First-principles data

orthorhombic YThIr2 intermetallic in Amm2 by r²SCAN -> ΔHf -0.97 eV/atom
hessite (silver telluride), (31-2) slab by RPBE -> IP 4.85 eV
cubic bismuth selenide Bi5Se8(111) surface in F-43m by r²SCAN+rVV10 -> surface energy σ 0.30 J/m2
orthorhombic tantalum gallium carbide Ta3GaC in Cmcm by r²SCAN, Reuss's bound at 300 K -> r2SCAN Reuss-averaged bulk modulus at 300 K 224.7 GPa
rhombohedral Fe6CoAl intermetallic in R-3m, (11-20) slab, slab: large by RPBE -> RPBE adsorption energy of O -0.73 eV
Hf4PdAg in P4/mmm, (001) surface by the study of adsorption in BEEF-vdW (on RPBE's structures) -> BEEF-vdW error estimate for E_ads(O) 0.36 eV, Bayesian error estimate for the OOH adsorption energy (BEEF-vdW) 0.31 eV, BEEF-vdW ensemble uncertainty in the adsorption energy difference between O and OOH 0.25 eV
Y2Si in Cmcm, (021) surface by r²SCAN -> surface energy σ 1.05 J/m2
cubic HfTaTc2 intermetallic in Fm-3m by r²SCAN -> elastic shear modulus 104 GPa, Young's modulus E 271 GPa
hexagonal hafnium titanium germanide Hf3Ti2Ge3(10-12) surface in P6_3/mcm by r²SCAN -> vacuum work function 4.03 eV
PbLa2Se4 in I-42d, start: r²SCAN by GW (G0W0 from r²SCAN) -> theoretical band-gap energy 2.51 eV; vs experimental value: PbLa2Se4 (I-43d): band gap 1.26 eV (p-type)
antifluorite magnesium germanide in Fm-3m by r²SCAN -> elongation of the equilibrium crystal shape 1, flatness of the equilibrium crystal habit 1, relative area of the most exposed facet family in the Wulff construction 100 %, Wulff-shape surface energy Σγ_hkl A_hkl/ΣA_hkl 0.653 J/m2, nanoparticle formation energy (size 5 nm) -0.227 eV/atom, sphericity of the Wulff shape 0.85
tetragonal ytterbium silver sulfide YbAgS2 in I4_1/amd by r²SCAN+rVV10 (remark: the magnetic order is undecided) -> magnetization M 0.00 μB per atom
tetragonal silver mercury oxide Ag2HgO2 in P4_32_12 by r²SCAN -> mean atomic volume 16.2 Å³/atom; vs experimental value: volume 16.05 Å³/atom (diffraction)
monoclinic gallium aluminum phosphide GaAl2P3 in Cc by DD-r²SCANH with spin-orbit coupling -> difference between the lowest direct and fundamental band gaps (E_dir − Eg) in DD-r2SCANH 0.35 eV
rhombohedral hafnium tantalum carbide HfTaC2(10-14) surface in R-3m by RPBE (remark: on (10−14), with the saddle 0.02 eV below the gas) -> dissociative adsorption barrier of gas-phase H2O (RPBE) 0.00 eV
CaNdMnTiO6 in Pc by HSE06 (remark: 4f levels left out) -> theoretical smallest valence-to-conduction band separation at the same k-point 2.40 eV
tetragonal tantalum sulfide Ta2S in P4/nmm, no spin by r²SCAN+rVV10 -> mean atomic volume 16.9 Å³/atom; vs experimental value: Ta2S (Pbcm): volume 17.35 Å³/atom (diffraction)
rhombohedral lead magnesium fluoride PbMgF6 in R-3 by r²SCAN -> elastic shear modulus 26 GPa, Young's modulus E 57 GPa
ZnSb2Te4 in R-3m by HSE06 -> theoretical band-gap energy 0.25 eV
CaRh4P3 in P4/mmm, (001) surface by RPA, on RPBE's structures -> CO adsorption energy (RPA) -0.90 eV
monoclinic La2Sn2O7 (lanthanum stannate) in P2_1/c by r²SCAN+rVV10 -> ΔHf -2.68 eV/atom; vs experimental value: La2Sn2O7 (Fd-3m): formation enthalpy -3091 kJ/mol (drop solution calorimetry with the oxides' enthalpies)
triclinic calcium copper zinc oxide Ca7CuZn24O32(1-10) surface in P1 by r²SCAN -> surface energy σ 0.83 J/m2
orthorhombic Pt2Al intermetallic in Pnma by r²SCAN -> ΔHf -0.91 eV/atom; vs experimental value: Pt2Al (Pmma): formation enthalpy -264 kJ/mol (quoted from the de Boer 1988 and Pretorius 1991 compilations)
langasite-type La3Ga5HfO14, lithium interstitial (Li(i)) by r²SCAN, against HSE06's band edges -> donor CTL below the CB minimum 0.20 eV, distance of the deepest charge transition level from the closer band edge 0.20 eV
rhombohedral BiAsTeSe2 in R3m by r²SCAN+rVV10 -> mean atomic volume 27.8 Å³/atom
trigonal potassium zirconium oxide K4Zr5O12 in P-3m1 by r²SCAN -> elastic shear modulus 60 GPa, Young's modulus E 157 GPa
orthorhombic samarium gallium antimonide SmGaSb2(131) surface in C222_1 by r²SCAN (remark: on the Sm side of (131), N next to Ga and Sm, H to Sb and Sm) -> kinetic barrier to dissociation of surface-bound NH3 with the r2SCAN meta-GGA 1.19 eV, NH3 dissociation barrier starting from the gas-phase molecule at the r2SCAN level 0.05 eV, r2SCAN dissociative adsorption energy of NH3 (adjacent fragments) -0.56 eV, energy of the NH3 dissociation transition state with the r2SCAN functional 0.049 eV
rhombohedral cadmium indium sulfide Cd2In2S5 in R3m, start: r²SCAN by G0W0 from r²SCAN -> lowest direct r2SCAN+G0W0 bandgap 1.44 eV, offset of the smallest direct gap above the band gap in G0W0 starting from r2SCAN 0.00 eV
Nd5AsS4 in I4/mmm by r²SCAN -> ΔHf -2.21 eV/atom
orthorhombic bismuth scandium sulfide BiSc6S4 in Cmcm by r²SCAN+rVV10 -> density 4.70 g cm⁻³, energy relative to the most stable decomposition products 18 meV atom⁻¹, atomization energy per atom 5.39 eV/atom
monoclinic barium hafnium nitride BaHf4N6 in C2/m by r²SCAN -> theoretical band-gap energy 1.65 eV
triclinic calcium bismuth oxide Ca2Bi2O5(01-1) surface in P-1 by r²SCAN -> surface energy σ 0.40 J/m2